Benchmark for Eu2MnSi2O7 (P-421m)

Volume: lab: 14.25 Å³/atom (293 K, diffraction) | calculated: PBE+U 14.75 Å³/atom; r2SCAN 14.11 Å³/atom; r2SCAN+U 14.15 Å³/atom
Net moment: lab: 0.75 μB (saturation moment per atom, powder, M(H) up to 9 T at 1.8 K) | calculated: PBE+U 0.75 μB/atom; r2SCAN+U 0.75 μB/atom; r2SCAN 0.75 μB/atom
Lattice constant a: lab: 8.139 Å (295 K, powder XRD) | calculated: PBE+U 8.23 Å
Lattice constant c: lab: 5.163 Å (295 K, powder XRD) | calculated: PBE+U 5.228 Å